Simulation summary

1. germanium oxide (space group No. 70): PBEsol (remark: doubtful) V/N 16.9 A^3/atom [experiment: GeO2 (P42/mnm): volume = 9.23 Å³/atom (diffraction)]
2. MgZnHf$_2$O$_6$ (space group No. 146): PBEsol V/N 11.3 A^3/atom
3. Au (space group Fm-3m), at 8 GPa: PBEsol V/N 16.3 A^3/atom [experiment: Au (Fm-3m) at ambient pressure: volume = 16.88 Å³/atom (293 K, diffraction)]
4. Zn$_2$HfO$_4$ (space group No. 227): SevenNet-0+D3(BJ) (machine-learned potential) V/N 11.8 A^3/atom
5. Al6PAs2Sb3 (space group Pm): PET-MAD-S 1.6 (machine-learned potential) V/N 25.6 A^3/atom
6. ZrTi$_3$O$_8$ (space group No. 8), (100) plane strained biaxially by +1.6%: PBE V/N 13.1 A^3/atom
7. silver chromium diselenide (space group No. 160), NSP calculation: PBEsol V/N 17.6 A^3/atom [experiment: AgCrSe2 (R3m): volume = 20.66 Å³/atom (4 K, diffraction)]
8. GeSi$_5$ (space group No. 44), +1% uniaxial deformation along [001]: CHGNet 0.3.0 (machine-learned potential) V/N 21.0 A^3/atom
9. Fe$_3$Mn$_6$GeSi$_2$ (space group No. 164), (0001) plane strained biaxially by -1.5%: PBEsol V/N 10.5 A^3/atom
10. TiReB (space group No. 69): WC V/N 11.6 A^3/atom
11. zinc silicon nitride (space group No. 187): PBE+D3(BJ) V/N 11.5 A^3/atom
12. tetragonal perovskite barium titanium oxide: rSCAN V/N 13.0 A^3/atom [experiment: volume = 12.85 Å³/atom (diffraction)]
13. CdI2-type platinum diselenide: r²SCAN+rVV10 (remark: doubtful: it relaxed to a cell whose proportions differ from the given one's by over 8%) V/N 21.2 A^3/atom [experiment: volume = 20.18 Å³/atom (diffraction)]
14. RhCo (space group No. 166), (11-20) plane strained biaxially by -3%: MACE-MPA-0 (machine-learned potential) V/N 12.4 A^3/atom
15. SnSi$_4$C$_5$ (space group No. 160), (0001) plane strained biaxially by -1.5%: PBEsol V/N 11.1 A^3/atom
16. Cs2NiF6 (space group Fm-3m): PBEsol V/N 19.2 A^3/atom